According to revTPSS, Y₂Sc₂AlN₅ (space group R3m) (uniaxial strain ε = -2% along [1-100]) (remark: doubtful: the gap is so narrow that the bands may be crossed or inverted) has a calculated smallest direct gap of 0.873 eV.
At the PET-MAD-S 1.6 (machine-learned potential) level, HgZn5Se6 (space group C222) shows a lowest optical phonon at the zone centre (negative if imaginary) of 37.42 cm⁻¹, a mean lattice thermal conductivity at 300 K of 2.846 W/(m K) and a mean lattice thermal conductivity at 300 K with a single isotope of each element of 2.910 W/(m K).
At the HSE12s level, Al5N4As (space group I-4m2) shows a volume of 12.1 Å³ per atom.
At the hybrid DFT (HSE06) level, Hf₂NbC₃ (space group P-3m1) shows a density of states within about 0.2 eV of the Fermi level of 0.203 states/eV per atom.
According to HSE12s, Co₂AlSi₂ (space group P-3m1) (+1.5% (10-10) biaxial strain) has a volume of 11.9 Å³ per atom.
At the MACE-MPA-0 (machine-learned potential) level, AuBiOSe (space group Cmme) (on the lattice of AuBiOS) (remark: without LO-TO splitting) shows a highest zone-center phonon of 410 cm⁻¹.
At the DFT (PBEsol) level, tetragonal HfO₂ (uniaxial strain ε = +3% along [001]) shows a volume of 11.0 Å³ per atom. In the lab, unstrained HfO2 (P21/c) shows a volume of 11.53 Å³/atom (diffraction).
At the DFT (r2SCAN) level, Ba₂MgS₂Br₂ (space group I4/mmm) shows a calculated band gap of 2.94 eV.